{"formula": "Ti₂Zr₃C₅", "sg": "C2/m", "xc": "PET-OMAD-S (machine-learned potential)", "cell volume per atom [Å³ per atom]": 11.6}
{"formula": "Ni₃Co₃FePt", "sg": "P4mm", "case": "biaxially strained by -1.5% in the (001) plane", "xc": "DFT-r2SCAN", "average DOS within approximately ±0.4 eV of the Fermi level [states/eV per atom]": 0.834, "electron spin polarization in an energy window around E_F [%]": -64.06, "largest on-site spin moment [Bohr magnetons]": 3.027}
{"formula": "GaP", "sg": "R-3m", "xc": "DFT-PBE", "cell parameter a [angstrom]": 3.884, "unit-cell parameter c [angstrom]": 19.30}
{"formula": "Cd₅SeTe₄", "sg": "Cm", "xc": "PET-MAD-S 1.6 (machine-learned potential)", "cell volume per atom [Å³ per atom]": 33.9}
{"formula": "Cd2STe", "sg": "R3m", "case": "(11-20) surface, 4.4 Å film", "xc": "DFT-PBEsol", "electron affinity [eV]": 3.73}
{"formula": "AlGaP2O8", "sg": "C2", "xc": "MACE-MPA-0 (machine-learned potential)", "bulk modulus K [GPa]": 16, "experiment": "Al0.5Ga0.5PO4 (alloy, C2221): bulk modulus 19 GPa (synchrotron X-ray diffraction in a diamond anvil cell)"}
{"formula": "orthorhombic PbF₂(001)", "case": "15.3 Å slab", "xc": "HSE06@PBE", "electron affinity [eV]": 1.68}
{"formula": "alpha-LiGaO2", "sg": "R-3m", "case": "(11-20) surface, 5.8 Å film", "xc": "DFT (LDA)", "nearest-neighbor distance averaged over all atoms [angstrom]": 1.887, "film thickness measured between the outermost atomic centers [angstrom]": 4.312, "minimum interatomic distance [angstrom]": 1.820}
{"formula": "GeSi₂C₂Sn", "sg": "Imm2", "xc": "PET-OMat-S (machine-learned potential)", "bulk modulus K [GPa]": 92}
{"formula": "Sc4AlGaN6", "sg": "Cm", "xc": "DFT-PBEsol", "average bond length from Sc to its 6 closest atoms [angstrom]": 2.209, "average bond length from Al to its 6 closest atoms [angstrom]": 2.124}
{"formula": "SnTiSr₂O₆(100)", "sg": "P4/mbm", "case": "11.3 Å slab", "xc": "optB88-vdW", "valence band maximum below the vacuum level [eV]": 6.19}
{"formula": "HfO₂(100)", "sg": "P4₂/nmc", "case": "5.4 Å slab", "xc": "DFT-r2SCAN", "valence band maximum below the vacuum level [eV]": 5.07}